Simulation summary

[PBEsol] LaIrO4 [P21/c], (001) surface, 3.7 Å film (remark: doubtful: this method may have relaxed the cell to another structure than the given one): VBM depth below vacuum = 4.55 eV
[r2SCAN] RhPd4 [No. 166], neutral V_Pd center (next to 12 Pd), 35-atom cell: mean outward relaxation of the nearest neighbours around the defect = -0.042 angstrom, maximum change in position of a host atom = 0.050 angstrom
[r2SCAN] HfZrSe2H4 [No. 6]: average volume per atom = 12.2 Å³/atom
[TPSS] BaSrZr2O6 [I-42m], (100) surface, 5.8 Å film: calculated direct band gap = 4.010 eV
[PET-OMat-S (machine-learned potential)] Sc2Ni6Si [No. 164]: Hill-averaged shear modulus G_H = 41.54 GPa, isotropic Young's modulus in the Voigt–Reuss–Hill (VRH) scheme = 114.5 GPa, elastic constant C11 = 254.7 GPa, elastic constant C12 = 94.75 GPa, elastic constant C13 = 118.1 GPa, elastic constant C33 = 232.2 GPa
[PBEsol] ThCr2Si2-type ErFe2Ge2 (100) surface [No. 139], 3.9 Å film: work function Φ = 4.23 eV
[PBEsol] BaFeTeO6 [No. 149]: calculated electronic gap between occupied and empty levels = 0.104 eV
[SevenNet-l3i5 (machine-learned potential)] monoclinic wolframite scandium niobate (010) surface, 11.3 Å film (remark: doubtful: the cells may differ in a second way, such as a distortion that only some of them made, so their differences needn't come from the stated change): surface energy = 0.74 J m⁻²
[HSE06] Na2AuSn3 [No. 194], neutral Au_Na center (6-fold site), 24-atom cell, from the pure elements (remark: doubtful: it includes the strain energy of another functional's geometry): formation enthalpy = 1.29 eV
[LDA] NaLiTe [Pnma], (010) surface, 11.4 Å film: surface energy = 0.50 J m⁻²
[optB88-vdW] arsenic [No. 164], neutral N_i center, 36-atom cell, from the pure elements (remark: doubtful: it includes the strain energy of another functional's geometry): formation enthalpy = 2.23 eV
[r2SCAN+rVV10] Pd2Ag7 [No. 189], Cd_Ag center (13-fold site), 1 in 21: DOS within ~0.4 eV of E_F = 0.294 states/eV per atom
[r2SCAN] CaY2O4 [Fd-3m]: Hill-averaged shear modulus G_H = 49.54 GPa, isotropic Young's modulus in the Voigt–Reuss–Hill (VRH) scheme = 130.7 GPa, elastic constant C11 = 166.9 GPa, elastic constant C12 = 97.13 GPa, elastic constant C44 = 62.67 GPa, Poisson's ratio (Hill) = 0.319
[HSE06] Au8In (100) surface [No. 12], 8.6 Å film (remark: doubtful): DOS within ~0.2 eV of E_F = 0.259 states/eV per atom
[r2SCAN+rVV10] Mg2NiBr6 [No. 12], S_Br center (next to 2 Mg and 1 Ni), 1 in 18: total spin magnetic moment of the cell = 5 μ_B, highest spin magnetic moment among all atomic sites = 1.548 μ_B
[PBEsol] Zr2Ti2Fe2As3 [No. 38]: speed of sound (shear waves, polycrystal) = 3.264 km s⁻¹, θ_D from elastic constants = 440.4 K
[r2SCAN] Cr2Al3 (001) surface [No. 213], 6.5 Å film (remark: doubtful): work function Φ = 4.46 eV
[r2SCAN] ScAgSnS4 [Imma]: average volume per atom = 22.3 Å³/atom
[SOGGA] MgIn8 [No. 139], Sn_Mg center, 1 in 4 (remark: doubtful: it includes the strain energy of another functional's geometry): substitution energy E_sub = 0.05 eV
[LDA] HfTa2NbN4 (11-20) surface [No. 156], 7.5 Å film: DOS within ~0.2 eV of E_F = 0.642 states/eV per atom
[HSE06] Al8C3N4 [R-3m], Se substituting for C (4-fold site), 1 in 12: substitution energy E_sub = 0.93 eV
[PBEsol] Ni3Au2In2 [No. 166]: DOS within ~0.4 eV of E_F = 0.597 states/eV per atom, Hill-averaged shear modulus G_H = 30.46 GPa, isotropic Young's modulus in the Voigt–Reuss–Hill (VRH) scheme = 85.29 GPa, elastic constant C11 = 206.0 GPa, elastic constant C12 = 141.7 GPa, elastic constant C13 = 101.8 GPa
[rMS-RPBEl] LaAu [No. 62]: calculated E_g = 0.00 eV
[PBEsol] MoNi2Zn [No. 123]: lowest optical phonon frequency at Γ (imaginary shown as negative) = 143.9 1/cm
[r2SCAN] KVS2O8 [No. 12]: length of lattice vector a = 8.213 angstrom, unit cell dimension b = 5.162 angstrom, unit-cell parameter c = 7.839 angstrom
[PBEsol] SnAs, (110) film, about 12 Å thick, with Al for the outermost Sn: work function Φ = 4.55 eV
[MVS] TiV3 [Cmcm], (001) surface, 4.2 Å film: work function Φ = 3.80 eV
[HSE06+D3] Sn2PtSe6 [No. 12]: average volume per atom = 24.9 Å³/atom
[HSE06] SnSe [P21/m], sheet, 4 layers (remark: doubtful: the cells may differ in a second way, such as a distortion that only some of them made, so their differences needn't come from the stated change): calculated E_g = 0.96 eV; vs experiment: SnSe (alpha phase, Pnma): band gap = 1.4 eV (few layers, film, 6 layers, 4.2 K, scanning tunneling spectroscopy)
[BEEF-vdW] Sr2IrNi3Sn4 [No. 115], Co_Ni center (4-fold site), 1 in 12: DOS within ~0.4 eV of E_F = 0.609 states/eV per atom
[PET-OMat-S+D3(BJ) (machine-learned potential)] YScAlInN4 [No. 10]: heat of formation = -1.23 eV/atom
[PBEsol] MgAg2Cu, (100) film, about 10 Å thick ({110} on the underlying tetragonal axes), with Pd for the outermost Ag (remark: doubtful): DOS within ~0.2 eV of E_F = 0.305 states/eV per atom